{"formula": "Sr₅Ca₃Si₄", "sg": "Pm, no. 6", "xc": "r²SCAN", "V/N [Å3/atom]": 31.0}
{"formula": "Hg₂NbMoSe₄", "sg": "Pmm2, no. 25", "xc": "optB88-vdW", "V/N [Å3/atom]": 24.0}
{"formula": "Ca₃Pd₂H₇", "sg": "I4/mmm, no. 139", "xc": "r²SCAN+rVV10", "V/N [Å3/atom]": 11.4}
{"formula": "Tl₂Ge₄O₉", "sg": "P6₃/m, no. 176", "xc": "r²SCAN", "V/N [Å3/atom]": 14.1}
{"formula": "Tl₃V₅O₁₄", "sg": "P31m, no. 157", "lab value": "volume = 15.29 Å³/atom (296 K, diffraction)", "xc": "r²SCAN", "V/N [Å3/atom]": 15.4}
{"formula": "PtGaGe", "sg": "F-43m", "xc": "r²SCAN", "V/N [Å3/atom]": 17.7}
{"formula": "Al₃BS₆", "sg": "C2, no. 5", "xc": "r²SCAN", "V/N [Å3/atom]": 19.4}
{"formula": "HfAuZn", "sg": "P6₃/mmc, no. 194", "xc": "r²SCAN", "V/N [Å3/atom]": 17.9}
{"formula": "Li₃CuCl₄", "sg": "Pm3̄m, no. 221", "xc": "r²SCAN+rVV10", "V/N [Å3/atom]": 16.3}
{"formula": "Cs₈Hf₄AsF₂₁", "sg": "Pm, no. 6", "xc": "r²SCAN", "V/N [Å3/atom]": 21.4}
{"formula": "La2Ir3Ga", "sg": "R-3m", "xc": "r²SCAN", "V/N [Å3/atom]": 19.1}
{"formula": "LuSc(BO3)2", "sg": "R-3", "xc": "r²SCAN", "V/N [Å3/atom]": 10.6}
{"formula": "AlSbI5", "sg": "P-1", "xc": "r²SCAN+D4", "V/N [Å3/atom]": 41.8}
{"formula": "SrZrO₃ (SZO)", "sg": "P4mm, no. 99", "lab value": "SrZrO3 (Pnma): volume = 13.79 Å³/atom (diffraction)", "xc": "r²SCAN", "V/N [Å3/atom]": 14.3}
{"formula": "KPdSn", "sg": "P2₁/m, no. 11", "xc": "r²SCAN", "V/N [Å3/atom]": 29.6}
{"formula": "K₂Lu₃Zn₆Ge₄", "sg": "P3̄m1, no. 164", "xc": "GGA-PBEsol", "V/N [Å3/atom]": 21.6}
{"formula": "BiTeBr (bismuth tellurobromide)", "sg": "P3m1, no. 156", "xc": "vdW-DF3-opt2", "V/N [Å3/atom]": 34.6}
{"formula": "NaAlF₄ (sodium tetrafluoroaluminate)", "sg": "Cmcm, no. 63", "lab value": "volume = 11.86 Å³/atom (293 K, diffraction)", "xc": "r²SCAN", "V/N [Å3/atom]": 11.7}
{"formula": "Lu2PtO4", "sg": "Cmce", "xc": "r²SCAN", "V/N [Å3/atom]": 12.7}
{"formula": "Rb₂MgSiSe₄", "sg": "Fddd, no. 70", "xc": "r²SCAN+rVV10", "V/N [Å3/atom]": 31.8}
{"formula": "AgMgCl3", "sg": "Cmcm", "xc": "r²SCAN", "V/N [Å3/atom]": 20.8}
{"formula": "NaGaO₂ (sodium gallate)", "sg": "Pna2₁, no. 33", "lab value": "volume = 13.12 Å³/atom (diffraction)", "xc": "r²SCAN+rVV10", "V/N [Å3/atom]": 12.9}
{"formula": "Li3MgPt2Ge2", "sg": "R3m", "xc": "r²SCAN", "V/N [Å3/atom]": 14.2}
{"formula": "CaCl₂ (calcium chloride)", "sg": "Pca2₁, no. 29", "lab value": "CaCl2 (Pnnm): volume = 28.09 Å³/atom (diffraction)", "xc": "r²SCAN+rVV10", "V/N [Å3/atom]": 24.7}
{"formula": "LiCdInSe₃", "sg": "Cm, no. 8", "xc": "r²SCAN+rVV10", "V/N [Å3/atom]": 26.6}
{"formula": "Cr₂TiSe₄", "sg": "C2/m, no. 12", "xc": "r²SCAN", "V/N [Å3/atom]": 20.3}
{"formula": "CaPtH2", "sg": "P4/mmm", "xc": "GGA-PBEsol", "V/N [Å3/atom]": 11.7}
{"formula": "Ba₂CaGa", "sg": "Cmmm, no. 65", "xc": "r²SCAN", "V/N [Å3/atom]": 44.7}
{"formula": "enargite-type copper selenophosphate", "lab value": "volume = 20.39 Å³/atom (diffraction)", "xc": "r²SCAN", "V/N [Å3/atom]": 20.4}
{"formula": "KCo₂Sb₂", "sg": "I4/mmm, no. 139", "xc": "r²SCAN+rVV10", "V/N [Å3/atom]": 23.4}
{"formula": "ZnTi(BO3)2", "sg": "R-3", "xc": "r²SCAN", "V/N [Å3/atom]": 9.1}
{"formula": "Li2MgO2", "sg": "P-3m1", "xc": "r²SCAN+rVV10", "V/N [Å3/atom]": 8.4}